First-principles data

- MnZn in Pm-3m: DFT-PBE net spin moment 1.39 μB per atom
- HfSSe in P3m1, two-dimensional structure, 4 layers: PET-OMat-S+D3(BJ) (machine-learned potential) cleavage energy E<sub>cl</sub> 0.43 J/m2
- MnCoP in Pnma, (010) surface plane, 6.8 Å film: DFT-PBEsol electronic DOS in a window of about ±0.2 eV centered on the Fermi energy 0.666 states/eV per atom, spin polarisation near the Fermi level -15.11 %, maximum spin magnetic moment on a single atom 3.169 μB
- TiTaSi<sub>2</sub> in R-3m, Ti<sub>i</sub><sup>×</sup>, 28-atom cell: DFT-PBE electronic DOS in a window of about ±0.4 eV centered on the Fermi energy 0.628 states/eV per atom
- Co<sub>2</sub>Ni<sub>3</sub> in Immm, (001) surface plane, 12.2 Å film: DFT-PBEsol average nearest-neighbor distance ⟨d<sub>NN</sub>⟩ 2.390 Å, slab thickness between the outermost nuclei 10.81 Å, minimum nearest-neighbour distance 2.356 Å
- AlGa<sub>3</sub>As<sub>4</sub> in Pm-3m, Hg<sub>Al</sub>, 1 in 4: DFT-PBEsol lattice parameter a 5.315 Å, ⟨d<sub>NN</sub>⟩ (dopant site, 6-fold coordination) 2.770 Å, volume change per atom 1.420 %
- KLi<sub>4</sub>NbO<sub>5</sub> in P-1: DFT-r2SCAN lattice parameter a 5.778 Å, b-axis length 5.890 Å, lattice constant c 8.213 Å; vs measured: a = 8.169, b = 5.922, c = 5.897 Å (single crystal, X-ray diffraction, on the paper's own axes)
- MgZnO<sub>2</sub> in P3m1, N<sub>O</sub> (next to 1 Mg and 3 Zn), 8.33% N: DFT-PBEsol (remark: doubtful: the moment doesn't fit the electron count, so bands are partly filled on this k-mesh) net spin magnetic moment per cell 0.757 μB, maximum spin magnetic moment on a single atom 0.309 μB
- Y<sub>3</sub>Sc<sub>2</sub>InN<sub>6</sub> in P3m1, Mg<sub>Y</sub> (site 3 of 3), 1 in 9: optB88-vdW (remark: doubtful: it includes the strain energy of another functional's geometry) energy of substitution 2.94 eV
- Ta<sub>2</sub>NbTe<sub>6</sub> in Cm, (010) surface plane, 5.4 Å film: DFT-PBE E<sub>surf</sub> 0.46 J/m2
- MoP in P-6m2, (11-20) surface, 8.0 Å film: DFT-PBEsol work function Φ 4.59 eV
- Mg<sub>2</sub>Zn<sub>2</sub>S<sub>3</sub>Se in P3m1, (11-20) surface plane, 9.8 Å film: PBE0@PBE EA 2.74 eV
- TiSnS<sub>4</sub> in Imma, (110) surface plane, 5.0 Å film: DFT-PBEsol VBM depth below vacuum 6.01 eV
- HfTi<sub>2</sub>N<sub>3</sub> in P-3m1: DFT-PBE electronic DOS in a window of about ±0.2 eV centered on the Fermi energy 0.367 states/eV per atom, Hill-averaged shear modulus G<sub>H</sub> 171.0 GPa, isotropic Young's modulus in the Voigt–Reuss–Hill (VRH) scheme 421.2 GPa, stiffness matrix element C11 476.4 GPa, stiffness matrix element C12 129.7 GPa, stiffness matrix element C13 170.9 GPa
- W<sub>3</sub>ReO<sub>12</sub> in P4/mmm: DFT-PBEsol (remark: doubtful) electronic DOS in a window of about ±0.4 eV centered on the Fermi energy 0.116 states/eV per atom
- NbTi<sub>3</sub>Si<sub>2</sub>Ge<sub>2</sub> in Pm, Ga<sub>Si</sub> (site 1 of 2), 1 in 8: PBE+rVV10L electronic DOS in a window of about ±0.4 eV centered on the Fermi energy 0.614 states/eV per atom
- SnGeSe2 in P21/m, sheet, 2 layers: HSE06@PBE theoretical lowest direct band-gap energy E<sub>dir</sub> 1.514 eV
- VWN<sub>2</sub> in Imm2, (100) surface plane, 8.5 Å film: DFT-PBE average nearest-neighbor distance ⟨d<sub>NN</sub>⟩ 2.062 Å, slab thickness between the outermost nuclei 6.893 Å, minimum nearest-neighbour distance 1.977 Å
- NbMo<sub>5</sub> in Cmmm: PET-MAD-S 1.6 (machine-learned potential) compression modulus 167 GPa
- ScTlS<sub>2</sub> in P6<sub>3</sub>/mmc, Sn<sub>Sc</sub>, 25% Sn: DFT-PBE lattice parameter a 3.819 Å, lattice constant c 15.13 Å, ⟨d<sub>NN</sub>⟩ (dopant site, 6-fold coordination) 2.710 Å, volume change per atom 1.951 %
- SnTe (tin telluride) in R-3m, v<sub>Sn</sub><sup>×</sup>, under +0.75% of biaxial strain in the (0001) plane, 32-atom cell, Te-rich: DFT-r2SCAN (remark: doubtful: it includes the strain energy of another functional's geometry) E<sub>form</sub> 0.00 eV
- In<sub>3</sub>PAsSb in Imm2, (100) surface plane, 4.3 Å film: DFT (LDA) VBM depth below vacuum 4.92 eV
- Al<sub>2</sub>Cu in Immm, (110) surface plane, 11.3 Å film: MACE-MPA-0 (machine-learned potential) E<sub>surf</sub> 0.60 J/m2
- BiSb3S2Te4 in Cm: PBE+D3(BJ) average volume per atom 29.1 Å3/atom